1. tungsten molybdenum oxide W2MoO9 (#65), +1% equibiaxial strain in (010): DFT (PBEsol) cell volume per atom 15.2 A^3/atom
2. YGaAl2N4 (Pm), on the lattice of InGaAl2N4: DFT (PBEsol) calculated minimum direct energy gap 2.986 eV
3. Mn-Co-Pt-Ni compound MnCoPtNi (#74), -2% equibiaxial strain in (001): DFT (PBEsol) largest Pt–ligand distance in the first coordination shell 2.594 Å, strain component in the direction normal to (001) 1.145 %
4. In2PSb (R3m), +1.5% uniaxial strain along [0001], other dimensions held: DFT (PBEsol) DOS near E_F (about ±0.2 eV) 0.051 states/eV per atom, strain energy 1.612 meV per atom, uniaxial stress (tension positive) 1.478 GPa
5. BaSrH4 (P4/mmm): HSE06@PBE calculated minimum direct energy gap 1.909 eV
6. TiAu2 (I4/mmm), +0.8% biaxial strain in the (001) plane: MACE-MPA-0 (machine-learned potential) (remark: without LO-TO splitting) maximum zone-center phonon frequency (no LO-TO splitting) 200 cm^-1
7. AgCo2Ni (I4/mmm): DFT (PBE) density 9.355 g/cm3, average nearest-neighbor distance 2.565 Å, unit cell dimension a 3.628 Å, length of lattice vector c 7.673 Å, mean bond length between the Ag site and its 12 nearest neighbours 2.615 Å
8. Ni-Al compound NiAl5 (#12), +1.5% equibiaxial strain in (001): DFT (r2SCAN) unit cell dimension a 4.774 Å, lattice parameter b 8.416 Å, length of lattice vector c 4.692 Å, density 3.633 g/cm3, average nearest-neighbor distance 2.699 Å, shortest Ni nearest-neighbour distance 2.701 Å
9. titanium tantalum niobium carbide TiTaNbC3 (#156), +2.25% equibiaxial strain in (10-10): optB86b-vdW calculated electronic band gap 0.00 eV
10. Ni-Rh-Al compound NiRhAl2 (#123): DFT (PBEsol) minimum optical phonon frequency ω_min at the Γ point (imaginary modes negative) 154.4 cm^-1
11. TiZrHfGeO8 (#82): hybrid DFT (HSE06) calculated minimum direct energy gap 5.151 eV
12. InAlN2 (P3m1), at 3 GPa: B3LYP calculated electronic band gap 2.49 eV [observed: Al0.5In0.5N (alloy, wurtzite, P63mc): optical gap = 2.56 eV (film, sputtered on sapphire, degenerate n-type 10^20-10^21 cm-3, Burstein-Moss shifted)]
13. beryllium calcium oxide Be3CaO4 (#121): PBEsol+U cell volume per atom 8.6 A^3/atom
14. NbV3S4Se4 (#187): MACE-MPA-0 (machine-learned potential) (remark: doubtful: it includes the strain energy of another functional's geometry) E_form -0.80 eV atom⁻¹
15. hafnium zirconium tin selenide HfZrSnSe6 (#156): optB88-vdW (remark: doubtful: the gap is so narrow that the bands may be inverted) electron effective mass 0.40 mₑ
16. gold indium sulfide AuInS2 (#156): PET-MAD-S 1.6 (machine-learned potential) single-crystal elastic constant C44 2.97 GPa, ν_VRH 0.409
17. Ga2NP (P3m1), +3% biaxial strain in the (0001) plane: r2SCAN+rVV10 (remark: doubtful: it includes the strain energy of another functional's geometry) strain energy 38.97 meV per atom
18. Sn2HfS3Se3 (#8): r2SCAN+rVV10 electron effective mass 0.70 mₑ
19. Ni-Fe compound Ni3Fe (#59): EAM (force field) ΔE relative to P2/m 19.03 meV per atom
20. hexagonal MoP, uniaxial [0001] strain of -1.6%: DFT (PBEsol) cell volume per atom 14.2 A^3/atom [observed: unstrained MoP (P-6m2): volume = 14.35 Å³/atom (diffraction)]
21. zirconium titanium nitride ZrTiN2 (#123), -2.4% equibiaxial strain in (001): PW91 DOS near E_F (about ±0.2 eV) 0.408 states/eV per atom, mean Fermi speed 7.219 10⁵ m/s
22. Ti-Ta-Ru compound TiTaRu2 (#10), constrained to the TiTaAl2 lattice: DFT (LDA) DOS near E_F (about ±0.2 eV) 1.103 states/eV per atom, mean Fermi speed 3.150 10⁵ m/s
23. titanium aluminum oxide Ti3AlO6 (#146): SevenNet-l3i5 (machine-learned potential) E_form -2.89 eV atom⁻¹
24. lutetium scandium indium nitride Lu2ScInN4 (#119): DFT (PBEsol) hole effective mass m_h* harmonically averaged over directions 0.342 mₑ, G_H 129.6 GPa, Hill Young's modulus E_H 315.9 GPa, single-crystal elastic constant C11 354.2 GPa, single-crystal elastic constant C12 96.19 GPa
25. Hf2CN (#5), +2.25% equibiaxial strain in (001): PET-OMAD-S (machine-learned potential) strain energy 17.25 meV per atom, mean in-plane stress (negative in compression) 10.21 GPa
26. calcium magnesium antimonide CaMg2Sb2 (#164): DFT (r2SCAN) (remark: without LO-TO splitting) maximum zone-center phonon frequency (no LO-TO splitting) 252 cm^-1
27. bcc In, uniaxial [111] strain of +2%: DFT (PBE) DOS near E_F (about ±0.2 eV) 0.469 states/eV per atom, mean Fermi speed 14.53 10⁵ m/s, strain energy 0.458 meV per atom, uniaxial stress (tension positive) 0.057 GPa
28. HgZnSn2O6 (R3), -1.2% biaxial strain in the (0001) plane: DFT (PBE) cell volume per atom 12.8 A^3/atom
29. potassium lanthanum tin oxide KLaSn2O6 (#123): PBE+D3(BJ) (remark: doubtful: it includes the strain energy of another functional's geometry) E_form -2.22 eV atom⁻¹
30. SnGeSe2, atomically thin sheet, under an in-plane biaxial strain of +1.5%: rev-vdW-DF2 average nearest-neighbor distance 2.629 Å, height difference Δz between the highest and lowest atoms 8.379 Å, shortest Sn nearest-neighbour distance 2.749 Å, largest Sn–ligand distance in the first coordination shell 2.818 Å
31. Mg4As2O9 (P-3c1): PBE+D4 calculated electronic band gap 3.06 eV
32. 8H-SiC (#186), uniaxial strain ∥ [11-20]: +1.5%, transverse dimensions constant: MACE-MPA-0+D3(BJ) (machine-learned potential) strain energy 3.250 meV per atom, uniaxial stress (tension positive) 6.657 GPa